Calculated properties

| crystal | space group | system | method | remark | top zone-centre optical mode [cm⁻¹] | measured |
|---|---|---|---|---|---|---|
| rocksalt CW | - | -1% biaxial strain in the (110) plane | DFT-PBE | without LO-TO splitting | 449 | - |
| S2Se2TiZr | P3m1 | - | MACE-MPA-0+D3(BJ) (machine-learned potential) | without LO-TO splitting | 324 | - |
| Ag2CuSn | Fm-3m | - | MACE-MPA-0 (machine-learned potential) | without LO-TO splitting | 139 | - |
| Al4As3Sb | R3m | at 8 GPa | DFT (LDA) | without LO-TO splitting | 427 | - |
| AsBaCdF | P4/nmm | +1% uniaxial strain along [001] | DFT-PBEsol | without LO-TO splitting | 250 | - |
| cubic TeZn | - | +1.5% biaxial strain in the (110) plane | DFT-PBEsol | without LO-TO splitting | 177 | unstrained TeZn (zinc blende, F-43m): highest zone-centre phonon 177 cm⁻¹ (single crystal, 300 K, off-resonance Raman) |
| CsF2K | P4/mmm | - | DFT-PBEsol | without LO-TO splitting | 206 | - |
| zincblende BrCu | - | - | PET-OMat-S (machine-learned potential) | without LO-TO splitting | 123 | highest zone-centre phonon 135 cm⁻¹ (77 K, inelastic neutron scattering) |
| α-GeSe | - | +1% biaxial strain in the (100) plane | rVV10 | without LO-TO splitting | 211 | unstrained GeSe (gamma, hexagonal layered, P63mc): highest zone-centre phonon 269 cm⁻¹ (Raman spectroscopy) |
| Ba2CaReS6 | I4/m | - | PET-OMAD-S (machine-learned potential) | without LO-TO splitting | 422 | - |
| AsB2N | P-4m2 | +0.5% biaxial strain in the (110) plane | DFT-PBEsol | without LO-TO splitting | 831 | - |
| AsGa4P3 | P-4m2 | on the lattice of In4P3As | SevenNet-l3i5 (machine-learned potential) | without LO-TO splitting | 266 | - |
| PdPtSiSn | Pmc2_1 | - | PET-OMat-S (machine-learned potential) | without LO-TO splitting | 353 | - |
| SeTeW | - | nanosheet, +1.5% uniaxial strain along a shortest lattice vector | Stillinger-Weber (force field) | without LO-TO splitting | 343 | - |
| rocksalt SeSn | Fm-3m | +1.5% uniaxial strain along [001] | DFT (LDA) | without LO-TO splitting | 52 | - |
| InTe | P-6m2 | - | DFT (LDA) | without LO-TO splitting | 215 | - |
| La3O9RuTi2 | P4/mmm | - | MACE-MPA-0 (machine-learned potential) | without LO-TO splitting | 679 | - |
| hcp Ag | - | +0.75% biaxial strain in the (0001) plane | PET-OMat-S (machine-learned potential) | without LO-TO splitting | 160 | - |
| MgPb2TeO6 | Fm-3m | +0.75% biaxial strain in the (001) plane | DFT-PBEsol | without LO-TO splitting | 747 | unstrained MgPb2TeO6 (Fm-3m): highest zone-centre phonon 761 cm⁻¹ (powder, Raman) |
| HfTaCN | P4/mmm | - | DFT-PBEsol | without LO-TO splitting | 616 | - |
| ordered chalcopyrite P2SnZn | - | - | DFT-PBEsol | without LO-TO splitting | 350 | - |
| Al2AsSb | P3m1 | - | DFT (LDA) | without LO-TO splitting | 361 | - |
| Bi3SbZr5 | P6_3/mcm | - | MACE-MPA-0 (machine-learned potential) | without LO-TO splitting | 224 | - |
| PtS2 | - | nanosheet, on the lattice of PtSe2 | DFT-PBE | without LO-TO splitting | 309 | - |